First-principles data

[PBE+D3(BJ)] In6As5Sb (P3m1, trigonal), Cd_In (site 2 of 6), 16.7% Cd (remark: doubtful): total spin moment per cell = 0.000 Bohr magnetons, largest local magnetic moment (spin contribution) = 0.000 Bohr magnetons
[PBE0@PBE] In6Se5S (Cm), sheet, 2 layers (remark: doubtful): electron affinity = 4.16 eV
[DFT-LDA] TiTaC (Imma, orthorhombic): N(E) within ~0.4 eV of EF = 0.632 states/eV per atom
[DFT (PBEsol)] tetragonal BaO2, (001) surface, 3.4 Å film: electron affinity = 1.76 eV
[DFT (PBEsol)] FeNiB2 (C2/m, monoclinic), neutral Fe_Ni, 24-atom cell, from the pure elements: E_form = -0.41 eV
[PBE+D3(BJ)] ordered W0.75Mo0.25Se2 (P-6m2, hexagonal), neutral V_W (site 1 of 2), 36-atom cell: avg. 1NN radial relaxation around the defect (+ outward, − inward) = -0.041 Å, maximum host-atom displacement Δr_max = 0.049 Å
[revPBE] cubic SrTiO3 (Pm-3m, cubic), neutral H_i, 40-atom cell: total spin moment per cell = 1 Bohr magnetons, largest local magnetic moment (spin contribution) = 0.413 Bohr magnetons
[r2SCAN meta-GGA] Ge2SiN4 (I-42d, tetragonal), In_Ge, 1 in 8: total spin moment per cell = 0.999 Bohr magnetons, largest local magnetic moment (spin contribution) = 0.146 Bohr magnetons
[PET-MAD-S 1.6 (machine-learned potential)] B2 YCu, neutral Cu_Y, 32-atom cell, Y-rich: E_form = 1.94 eV
[DFT (PBEsol)] ordered Sn0.5Ge0.5Se2 (I-4, tetragonal), neutral V_Sn, under +0.8% of biaxial strain in the (001) plane, 30-atom cell: avg. 1NN radial relaxation around the defect (+ outward, − inward) = -0.540 Å, maximum host-atom displacement Δr_max = 1.623 Å
[r2SCAN meta-GGA] TiSn2SiO8 (P3m1, trigonal): directional harmonic mean hole mass ⟨1/mh*⟩⁻¹ = 3.055 m₀
[r2SCAN meta-GGA] ordered Hf0.5Zr0.5Si, (001)-oriented film, about 12 Å thick (on the ordered crystal's own axes), with Nb for the outermost Zr: N(E) within ~0.2 eV of EF = 0.454 states/eV per atom
[PBE+D3] GaAlO3 (R3c, rhombohedral): calculated maximum gap around the Fermi energy = 3.894 eV, calculated gap between the highest occupied and lowest unoccupied levels = 3.894 eV [measured: GaAlO3 (alloy, R-3c): band gap 6.45 eV (film, XPS energy-loss onset)]
[r2SCAN meta-GGA] WMoAs2I2, freestanding sheet (remark: doubtful): work function φ = 3.12 eV
[vdW-DF-cx] HfZrS2Se2 (P3m1, trigonal), P_Se (next to 3 Hf), 1 in 8 (remark: doubtful): total spin moment per cell = 0.029 Bohr magnetons, largest local magnetic moment (spin contribution) = 0.010 Bohr magnetons
[HSE06 hybrid DFT] KAg2SbS4 (I-42m, tetragonal) (remark: doubtful): calculated maximum gap around the Fermi energy = 1.636 eV